First-principles data

Formula  Space group  Case  Functional  Average volume per atom [Å³ per atom]  measured
NaNCS  R3m  -  r2SCAN+SOC  19.4  NaNCS (Pnma): volume = 19.36 Å³/atom (diffraction)
Al3Ru2  I4/mmm  -  DFT (PBEsol)  13.5  -
AuBaSF  P4/nmm  -  DFT (PBEsol)  20.0  -
MoNb3N4  P-6m2  -  DFT (PBEsol)  10.3  -
Ti2C  R-3m  -  PET-OMAD-S (machine-learned potential)  12.9  -
AlNb  P-3m1  -  DFT (PBE)  17.5  -
AlB2-type NbB2  P6/mmm  -0.5% strain applied along the [0001] axis  MACE-MPA-0 (machine-learned potential)  9.5  -
MoHfSi  P3m1  -  PET-OMAD-S (machine-learned potential)  17.4  -
W2Ta  P-3m1  -  EAM (force field)  16.5  -
fluorite-type CoSi2  -  -  r2SCAN meta-GGA  12.5  volume = 12.87 Å³/atom (diffraction)
BN  F-43m  -  rev-vdW-DF2  5.9  volume = 5.91 Å³/atom (diffraction)
Hg2CdS3  I-4m2  -  PET-OMAD-S (machine-learned potential)  25.1  -
NbHfN  P4/nmm  -  DFT (PBEsol)  13.8  -
B2NP  Amm2  -  DFT-LDA  10.3  -
AlB2-type ScB2  P6/mmm  -  DFT (PBE)  10.0  volume = 10.08 Å³/atom (diffraction)
diamond cubic Si  Fd-3m  at 8 GPa  spline MEAM (force field)  17.9  Si (Fd-3m) at ambient pressure: volume = 20.02 Å³/atom (298 K, diffraction)